DFT results

We ran DD-RSH-CAM with spin-orbit coupling on ordered Rb₀.₅Na₀.₅TaO₃ (space group P4/mmm) and found that its computed excess of the least direct gap over the band gap by DD-RSH-CAM is 0.31 eV. We ran r²SCAN+rVV10 on the (001) surface of Li2ZnSnSe4 (space group I-42m) (remark: may be polar) and found that its surface energy is 1.09 J/m2. We ran hybrid DFT (HSE06) on Ba2Zr7O16 (space group R-3) (remark: without LO-TO splitting) and found that its highest zone-center phonon is 769 cm-1. We ran hybrid DFT (HSE06) on Cu₃Ga₃SnSe₈ (space group P-4) and found that its computed band gap is 1.22 eV. We ran DFT (r2SCAN) on Tb2AlGe3 (space group Pnma) (remark: 4f moments left out) and found that its magnetic moment is 0.00 μB/atom. We ran a device simulation on DFT inputs on NaLiTe (space group Pnma) (wavelength: 315, thickness: 2000, diameter: 80, bias: 5, gap: HSE06, bands: semilocal, hole mobility: 1) (remark: with an input set by hand) and found that its mobility of holes in the photodiode is 1.0 cm²/(V s). When ordered CdSe₀.₂₅S₀.₇₅ (space group Pmn2₁) is calculated with hybrid DFT (HSE06), the lattice thermal conductivity in its best direction at 300 K by the Boltzmann equation in HSE06 is 11.43 W/(m K). We ran DFT (r2SCAN) on the MAX-phase Mo₂GaC(10-12) surface and found that its surface energy is 2.03 J/m2. We ran hybrid DFT (HSE06) on Ba₂YInSe₅ (space group Cmc2₁) and found that its least vertical distance from the electrons' band to the next, near its edge, in HSE06, up to 5 eV is 0.54 eV. When the (11-26) surface of Ta6Zn7 (space group R-3m) is calculated with DFT (r2SCAN), the work function is 4.38 eV. We ran Boltzmann equation in PET-OMat, on a structure that the potential relaxed and DFT didn't on Mg4VO5 (space group R-3m) (temperature: 300) (remark: without scattering by spins) and found that its lattice thermal conductivity along b at 300 K by the Boltzmann equation in a learned potential is 22.75 W/(m K) and its lattice thermal conductivity along c at 300 K by the Boltzmann equation in a learned potential is 15.64 W/(m K). When ZnGa3ON3 (space group P1) is calculated with r²SCAN with the gap of HSE06, with independent particles, the film's extinction coefficient k at 365 nm is 0.21 and the film's refractive index n at 365 nm is 2.36. We ran phonons alone in r²SCAN, at 300 K on Zr₃N₂ (space group R-3c) and found that its mean free path of electrons at 300 K in r2SCAN, with any correction for spin-orbit coupling is 5.1 nm and its phonon-limited resistivity at 300 K in r2SCAN, with any correction for spin-orbit coupling is 44.72 μΩ cm. Measurements on VN (Fm-3m) find a volume of 8.79 Å³/atom (diffraction). We ran DFT (r2SCAN) on rocksalt VN and found that its volume is 8.9 Å³/atom. We ran DFT (r2SCAN) on YScS₂ (space group R-3m) and found that its resistivity at 300 K of a square wire 8 nm wide in r2SCAN, with any correction for spin-orbit coupling is 42.6 μΩ cm, its Drude lifetime of the electrons at 300 K in r2SCAN, with any correction for spin-orbit coupling is 4.0 fs, its phonon-limited resistivity at 77 K by Ziman's formula in r2SCAN, with any correction for spin-orbit coupling is 5.26 μΩ cm, its plasma energy in r2SCAN, with any correction for spin-orbit coupling is 6.28 eV, its rise of the phonon-limited resistivity with temperature at 300 K in r2SCAN, with any correction for spin-orbit coupling is 0.358 % per K and its ratio of the highest to the lowest resistivity by direction is 1.06. When CuSbS₂ (space group Pnma) is calculated with MPB, on r²SCAN with the gap of HSE06 (remark: the shortest wavelength that was tried), the shortest wavelength at which a waveguide's dispersion is anomalous is 801 nm. When double perovskite Sr₂NiWO₆ (space group I4/m) is calculated with r²SCAN+U, the formation energy is -2.63 eV/atom. When LaYO₂(O₂) (space group P2₁/m) is calculated with r²SCAN0, the static dielectric constant is 9.0. We ran HSE06, intrinsic part, bands filled at 300 K on Ta₃AlC₂ (space group P6₃/mmc) and found that its spin Hall conductivity in HSE06 is -687 ħ/e S/cm and its spin Hall conductivity in HSE06 with the spin along its own flow is 309 ħ/e S/cm. When Ta₂O₅ (space group C2) is calculated with r²SCAN with independent particles and HSE06's gap, where absorption reaches 1 per μm (remark: by direct transitions alone, 0.53 eV above the indirect gap), the photon energy at which absorption reaches 1 per μm is 4.43 eV. When chalcopyrite ZnGeP2 (space group I-42d) is calculated with r²SCAN+rVV10 with independent particles and HSE06's gap, where absorption reaches 1 per μm (remark: by direct transitions alone, 0.60 eV above the indirect gap), the photon energy at which absorption reaches 1 per μm is 2.47 eV. We ran DFT (r2SCAN) on the (111) surface of Mn3Au11 (space group C2/m) and found that its surface energy is 1.22 J/m2. When In₂Se₂S (space group P6₁) is calculated with DFT (r2SCAN), the bulk modulus is 24 GPa. When the MgB(0001) surface (space group R-3m) is calculated with DFT (r2SCAN), the work function is 4.23 eV. We ran DFT (r2SCAN) on the (0001) surface of BaAg2 (space group Imma) and found that its surface energy is 0.67 J/m2. When Zr₆ON₅ (space group C2/m) is calculated with DFT (r2SCAN), the density is 7.25 g/cm³, the energy above competing phases is 53 meV/atom, the cohesive energy is 7.14 eV/atom and the states at Fermi level is 0.37 per eV per atom. We ran r²SCAN+rVV10 on Sb₃Te₂ (space group P-3m1) (wavelength: 633, thickness: 10) and found that its reflectance at 633 nm is 72 %, its plasmonic quality −ε1/ε2 at 633 nm is 0.26, its lightness L* is 88, its redness a* is 1, its yellowness b* is -3 and its chroma C* is 3. We ran DFT (r2SCAN) on SrIrO4 (space group C2/c) and found that its formation energy is -1.61 eV/atom. We ran r²SCAN+rVV10 on CaAs2P (space group P-1) (temperature: 300) (remark: without scattering by electrons) and found that its lattice thermal conductivity in its best direction at 300 K by the Boltzmann equation in r2SCAN is 4.08 W/(m K), its mean lattice thermal conductivity with one isotope of each element at 300 K by the Boltzmann equation in r2SCAN is 3.41 W/(m K), its lattice thermal conductivity along a at 300 K by the Boltzmann equation in r2SCAN is 2.72 W/(m K), its lattice thermal conductivity along b at 300 K by the Boltzmann equation in r2SCAN is 3.94 W/(m K) and its lattice thermal conductivity along c at 300 K by the Boltzmann equation in r2SCAN is 3.67 W/(m K). We ran r²SCAN+rVV10, quasi-harmonic to first order on BaGe₇P₁₂ (space group R-3) and found that its mean linear thermal expansion from 300 to 1000 K by r2SCAN is 9.0 10⁻⁶/K, its thermal pressure coefficient at 300 K by r2SCAN is 1.28 MPa/K, its mean Grüneisen parameter at 300 K by r2SCAN is 0.76, its mean linear thermal expansion at 300 K by r2SCAN is 8.3 10⁻⁶/K, its thermal expansion along a at 300 K by r2SCAN is 8.6 10⁻⁶/K and its thermal expansion along b at 300 K by r2SCAN is 8.6 10⁻⁶/K. When Na₃Cd₂Cl₇ (space group Cmc2₁) is calculated with AMSET without the carriers' screening of phonons (r²SCAN's bands fitted to HSE06's, with spin-orbit coupling), the share of polar phonons in the pure crystal's scattering of holes at 900 K is 99 %, the ratio of the best axis's peak power factor with holes at 900 K by AMSET to the worst axis's at that doping is 5.1, the peak power factor with holes at 900 K by AMSET along the best axis is 0.6 μW/(cm K²), the conductivity with 10¹⁹ holes per cm³ at 900 K by AMSET is 0.00 S/cm and the mobility with 10¹⁹ holes per cm³ at 900 K by AMSET is 0.0 cm²/(V s). We ran DFT (r2SCAN) on NdMoO₄ (space group P2₁/c) (temperature: 300) and found that its lattice thermal conductivity in its best direction at 300 K by the Boltzmann equation in r2SCAN is 2.71 W/(m K), its mean lattice thermal conductivity with one isotope of each element at 300 K by the Boltzmann equation in r2SCAN is 2.56 W/(m K), its share of the heat-carrying phonons' scattering that is by four-phonon collisions at 300 K by the Boltzmann equation in r2SCAN is 11.9 %, its free path beyond which half of the heat is carried at 300 K by the Boltzmann equation in r2SCAN is 9.6 nm, its lattice thermal conductivity along a at 300 K by the Boltzmann equation in r2SCAN is 2.55 W/(m K) and its lattice thermal conductivity along b at 300 K by the Boltzmann equation in r2SCAN is 2.42 W/(m K).